DFT results

Ni4N in Pm-3m by DFT (PBE) → average volume per atom 10.4 Å³ per atom
Hf2GeSiO8 in Cmm2 by PET-OMat-S (machine-learned potential) → average volume per atom 10.7 Å³ per atom
tetragonal NbSi4C5 in I-4m2, #119, +0.5% uniaxial strain along [001] by GFN1-xTB (tight binding) → average volume per atom 11.8 Å³ per atom
CoAg2Cu in Ama2, +2% uniaxial strain along [010] by DFT (PBEsol) → average volume per atom 14.0 Å³ per atom
KLaWO4 in I4mm by MACE-MPA-0 (machine-learned potential) → average volume per atom 14.9 Å³ per atom
tetragonal InBSb2 in P-4m2, #115, -1.5% uniaxial strain along [001] by r2SCAN meta-GGA → average volume per atom 25.8 Å³ per atom
orthorhombic Rb2Pd3S4 in Fddd, #70 by DFT (PBE) → average volume per atom 26.0 Å³ per atom
SrAgAs in P63/mmc by PBE+D3(BJ) → average volume per atom 24.2 Å³ per atom [experiment: volume 24.55 Å³/atom (diffraction)]